H7 Mg2 Sm1 [P4₁2₁2, tetragonal] | DFT-r2SCAN | highest phonon frequency 1372 cm-1 | highest longitudinal phonon frequency at gamma 1372 cm-1 | mean phonon frequency 752 cm-1 | Debye temperature of the mean phonon frequency 1442 K | widest phonon gap 39 cm-1 | zero point energy 139.8 meV/atom
SrNi2P2 [I4/mmm] | DFT-r2SCAN | highest phonon frequency 345 cm-1 | mean phonon frequency 198 cm-1 | Debye temperature of the mean phonon frequency 381 K | widest phonon gap 85 cm-1 | zero point energy 36.9 meV/atom | isochoric specific heat at 298 K 0.426 J/(g K); vs measured: SrNi2P2 (Immm): Debye temperature = 348 K (calorimetric, specific heat)
KFeS2 [C2/c] | DFT-r2SCAN | highest phonon frequency 399 cm-1 | highest longitudinal phonon frequency at gamma 395 cm-1 | mean phonon frequency 188 cm-1 | Debye temperature of the mean phonon frequency 361 K | widest phonon gap 46 cm-1 | zero point energy 35.0 meV/atom
Ge1 Sc5 Te4 [I4/m, tetragonal] | DFT-r2SCAN | highest phonon frequency 257 cm-1 | mean phonon frequency 144 cm-1 | Debye temperature of the mean phonon frequency 277 K | widest phonon gap 34 cm-1 | zero point energy 26.8 meV/atom | isochoric specific heat at 298 K 0.295 J/(g K)
Cl3 O8 Rb3 S2 Sn2 [C2/m, monoclinic] | DFT-r2SCAN | highest phonon frequency 1259 cm-1 | highest longitudinal phonon frequency at gamma 1258 cm-1 | mean phonon frequency 335 cm-1 | Debye temperature of the mean phonon frequency 644 K | widest phonon gap 301 cm-1 | zero point energy 62.4 meV/atom
Co1 O5 Sn2 [Cmcm, orthorhombic] | r²SCAN+U | highest phonon frequency 754 cm-1 | mean phonon frequency 358 cm-1 | Debye temperature of the mean phonon frequency 688 K | widest phonon gap 0 cm-1 | zero point energy 66.7 meV/atom | isochoric specific heat at 298 K 0.405 J/(g K)
Ce2 N6 Pa1 Sr3 [C2/m, monoclinic] | DFT-r2SCAN | highest phonon frequency 554 cm-1 | mean phonon frequency 226 cm-1 | Debye temperature of the mean phonon frequency 433 K | widest phonon gap 48 cm-1 | zero point energy 42.0 meV/atom | isochoric specific heat at 298 K 0.311 J/(g K)
MnPdTiSe4 [Cm] | DFT-r2SCAN | highest phonon frequency 299 cm-1 | mean phonon frequency 143 cm-1 | Debye temperature of the mean phonon frequency 274 K | widest phonon gap 14 cm-1 | zero point energy 26.6 meV/atom | isochoric specific heat at 298 K 0.318 J/(g K)
H7 K2 O9 P3 [P-1, triclinic] | DFT-r2SCAN | highest phonon frequency 3080 cm-1 | highest longitudinal phonon frequency at gamma 3080 cm-1 | mean phonon frequency 798 cm-1 | Debye temperature of the mean phonon frequency 1530 K | widest phonon gap 1111 cm-1 | zero point energy 148.3 meV/atom
Dy2O3 [P-3m1] | DFT-r2SCAN | highest phonon frequency 631 cm-1 | highest longitudinal phonon frequency at gamma 631 cm-1 | mean phonon frequency 302 cm-1 | Debye temperature of the mean phonon frequency 580 K | widest phonon gap 0 cm-1 | zero point energy 56.2 meV/atom; vs measured: Dy2O3 (Mn2O3 type, Ia-3): Debye temperature = 377.9 K (polycrystal, 298 K, from elastic constants)
B2 Bi1 F1 O4 [P3₂, trigonal] | DFT-r2SCAN | highest phonon frequency 1177 cm-1 | highest longitudinal phonon frequency at gamma 1164 cm-1 | mean phonon frequency 542 cm-1 | Debye temperature of the mean phonon frequency 1039 K | widest phonon gap 62 cm-1 | zero point energy 100.8 meV/atom
BaB4Se7 [Pmn21] | DFT-r2SCAN | highest phonon frequency 686 cm-1 | mean phonon frequency 288 cm-1 | Debye temperature of the mean phonon frequency 552 K | widest phonon gap 188 cm-1 | zero point energy 53.5 meV/atom | isochoric specific heat at 298 K 0.335 J/(g K)